Calculated properties

[LDA] Rh7Ag (space group Fm-3m, cubic): mean density of states in a window of roughly ±0.2 eV centred on EF = 1.604 states/eV per atom
[r2SCAN] Mg2Sn4Se5Te (space group P3m1, trigonal): density = 5.529 g cm⁻³, mean NN distance = 2.896 Å, lattice parameter a = 4.187 Å, length of lattice vector c = 20.69 Å, average of the 6 shortest interatomic distances from the Mg site = 2.859 Å
[mBEEF] C16H6Cl2N4 (space group P21/c), at 4 GPa: hole effective mass (harmonic mean over directions) = 1.991 m0
[HSE12s] NiAs-type NbS: volume per atom = 15.2 Å3/atom [expt.: volume 15.42 Å³/atom (diffraction)]